wurtzite-derived Zn3WN4: theory against experiment

Band gap: calculated: rev-vdW-DF2 2.44 eV; GGA-PBE 2.58 eV; GLLB-SC 4.05 eV; r²SCAN 2.99 eV; HSE 3.85 eV; mBJ 3.37 eV; DFT-LDA 2.69 eV; GGA-PBEsol 2.54 eV; r2SCANh 3.75 eV; DD-RSH-CAM with spin-orbit coupling 4.21 eV; GW (G0W0 from r2SCAN) 3.77 eV; HSE06@PBE 3.88 eV; r2SCAN+rVV10 2.98 eV; DD-r2SCANH with spin-orbit coupling 4.16 eV | expt.: 4.0 eV (powder, diffuse reflectance)